formula	symmetry	system	method	remark	result	experimental value
EuAgSeF	P4/nmm	+2% uniaxial strain along [110]	PBEsol+U	-	maximum atom-resolved spin moment 6.738 Bohr magnetons	-
vanadium gallium fluoride VGaF₆	#148	-	PBEsol	-	maximum atom-resolved spin moment 1.612 Bohr magnetons	-
CuMg2As2O8	P-1	-	mTASK	-	maximum atom-resolved spin moment 0.698 Bohr magnetons	-
sodium molybdenum thallium fluoride NaMoTl₂F₆	#225	-1% biaxial strain in the (111) plane	EV93	-	maximum atom-resolved spin moment 2.605 Bohr magnetons	-
SnCu₂GeO₆	#25	-	HSEsol	not the ground state	maximum atom-resolved spin moment 0.766 Bohr magnetons	-
MnK₂Cl₅Br	#107	-	optB88-vdW+U+SOC	-	maximum atom-resolved spin moment 3.497 Bohr magnetons; largest absolute orbital contribution to an atom's magnetic moment 0.003 Bohr magnetons	-
VF2Cl2	P2/c	at 3 GPa	MS1	doubtful: the run may have ended in a false, metastable or unconverged electronic or spin state	maximum atom-resolved spin moment 1.021 Bohr magnetons	-
Mn₃V₂O₈ (manganese(II) orthovanadate)	#2	-	PBE0	-	maximum atom-resolved spin moment 4.535 Bohr magnetons	Mn3V2O8 (Cmce): ordered moment 3.9 μB (for Mn, 3.04 K, neutron powder diffraction)
CaNi4O8	R-3m	-1.5% uniaxial strain along [0001]	rev-vdW-DF2+U	-	maximum atom-resolved spin moment 1.730 Bohr magnetons	-
Rb4RuO4	C2/m	+2.25% shear strain between [100] and [010]	WC	-	maximum atom-resolved spin moment 1.253 Bohr magnetons	-
Sc2MnNbO7	Cm	-	AM05+U	-	maximum atom-resolved spin moment 3.782 Bohr magnetons	-
hafnium vanadium platinum sulfide HfVPtS₆	#156	-	OFR2	-	maximum atom-resolved spin moment 1.234 Bohr magnetons	-
Mn₂BaSb₂O	#123	on the lattice of BaMn2As2O	HSE06	-	maximum atom-resolved spin moment 4.013 Bohr magnetons	-
Mn₆Se₄TeS	#8	-	r2SCAN	-	maximum atom-resolved spin moment 4.573 Bohr magnetons	-
Rb2VF4	I4/mmm	-1% biaxial strain in the (001) plane	WC	-	maximum atom-resolved spin moment 2.660 Bohr magnetons	-
cadmium manganese sulfide Cd₂MnS₃	#186	-	HLE17	not the ground state	maximum atom-resolved spin moment 4.550 Bohr magnetons	-
Zn2VO4	Fd-3m	-	r2SCAN+D3(BJ)-ATM	-	maximum atom-resolved spin moment 0.878 Bohr magnetons	-
barium ruthenium indium oxide Ba₂RuInO₆	#225	-	B1WC	not the ground state	maximum atom-resolved spin moment 2.024 Bohr magnetons	-
MoN2F4	P-1	-1.6% uniaxial strain along [100]	r2SCAN+rVV10	-	maximum atom-resolved spin moment 1.198 Bohr magnetons; ΔE vs. the undeformed cell 1.599 meV per atom; stress along the uniaxial loading direction (positive for tension) -2.034 GPa	-
InGeCrF6	P3	-0.75% uniaxial strain along [11-20]	rVV10	-	maximum atom-resolved spin moment 2.472 Bohr magnetons; ΔE vs. the undeformed cell 0.116 meV per atom; stress along the uniaxial loading direction (positive for tension) -0.301 GPa	-
barium strontium nickel oxide BaSr₅Ni₂O₈	#5	-	r2SCAN+rVV10	-	maximum atom-resolved spin moment 1.371 Bohr magnetons; mixing energy relative to Ba₃NiO₄ and Sr₃NiO₄ in the R-3c structure 11.75 meV per atom	-
1T-Gd₂CCl₂	#164	-	LDA	-	maximum atom-resolved spin moment 6.909 Bohr magnetons	-
orthorhombic CuGeO3	Pmma	+0.5% biaxial strain in the (001) plane	r2SCAN+rVV10	not the ground state	maximum atom-resolved spin moment 0.688 Bohr magnetons	-
cerium zirconium palladium antimonide CeZrPd₂Sb₂	#12	+1.5% uniaxial strain along [11-20]	HSE06	-	maximum atom-resolved spin moment 0.992 Bohr magnetons	-
lanthanum iron zinc oxide La₂FeZnO₆	#148	at 10 GPa	HSE06	-	maximum atom-resolved spin moment 1.850 Bohr magnetons	-
ScSbNi₂O₆	#146	-1.5% biaxial strain in the (11-20) plane	r2SCANh	not the ground state	maximum atom-resolved spin moment 1.709 Bohr magnetons	unstrained ScSbNi2O6 (R3): ordered moment 1.72 μB (for Ni, 4 K, neutron powder diffraction)
indium iron fluoride InFeF₆	#2	-1.5% uniaxial strain along [11-20], other dimensions held	PBEsol0	-	maximum atom-resolved spin moment 4.265 Bohr magnetons	-
manganese cadmium oxide MnCd₃O₄	#47	on the lattice of MgCd3O4	HSEsol	-	maximum atom-resolved spin moment 4.451 Bohr magnetons	-
lithium molybdenum bromide Li₂MoBr₆	#148	-	HSE12s	-	maximum atom-resolved spin moment 1.691 Bohr magnetons	-
VF₄ (vanadium(IV) fluoride)	#14	-	rVV10	-	maximum atom-resolved spin moment 0.803 Bohr magnetons	-
silver scandium manganese chloride AgScMnCl₆	#149	on the lattice of KScMnCl6	LDA	-	maximum atom-resolved spin moment 4.300 Bohr magnetons	-
CaFeOS	P21	-	PBEsol+U	-	maximum atom-resolved spin moment 3.679 Bohr magnetons	-